When Sc₂W₃Si₄ (010) (Pnma, orthorhombic) is calculated with r2SCAN, the adsorption energy of O by r2SCAN is -2.20 eV, the adsorption energy of C by r2SCAN is 1.89 eV and the adsorption energy of C less that of O by r2SCAN is 4.08 eV.
When ordered CsSmGe₀.₈₇₅Si₀.₁₂₅Se₄ (P1, triclinic) is calculated with HSEsol (remark: 4f moments left out), the net magnetic moment is 0.00 μB/atom.
We ran r2SCAN on Sr₃Ga₃Ge₂NbO₁₄ (P321, trigonal) and found that its bulk modulus is 101 GPa.
We ran HSE06 on LaNiAsO (P4/nmm) and found that its theoretical band gap is 0.00 eV. Experiment gives LaNiAsO (P4/nmm) a band gap of 0 eV (a metal, no gap).
We ran r2SCAN+rVV10 on Cd₃Te₂Se (331̄) (Cc, monoclinic) and found that its surface energy is 0.40 J/m2.
When Li2PoBr6 (P-31m) is calculated with HSE06, the theoretical least direct gap is 3.48 eV.
We ran an optimally tuned hybrid (PBE-based, with a spin-orbit correction) on Rb₂SiTe₅ (I4/mcm, tetragonal) and found that its theoretical excess of the least direct gap over the band gap, by the optimally tuned hybrid is 0.00 eV.
We ran r2SCAN+rVV10 on chalcopyrite CuInSe₂ (I4̄2d, tetragonal) and found that its density is 5.76 g/cm³, its energy above competing phases is -33 meV/atom and its cohesive energy is 3.57 eV/atom. In the lab, it shows a density of 5.77 g/cm³ (chalcopyrite) and a cohesive energy of 3.239 eV per atom (heat of atomization).
When Bi₇Ge₈IrTe₂₀ (P3m1, trigonal) (without spin polarization) is calculated with r2SCAN+D4, the volume is 30.9 Å³/atom.
When Sb₄Te₂S (R3̄m, rhombohedral) is calculated with r2SCAN+D4, the formation energy is -0.12 eV/atom.
When δ′-Ti2N (I41/amd) is calculated with r2SCAN, the adsorption energy of H by r2SCAN is -0.86 eV.
We ran r2SCAN on Ca2Pt4Zn3 (Cmce) and found that its density is 11.08 g/cm³, its energy above competing phases is 33 meV/atom, its cohesive energy is 4.30 eV/atom and its states at Fermi level is 0.32 per eV per atom.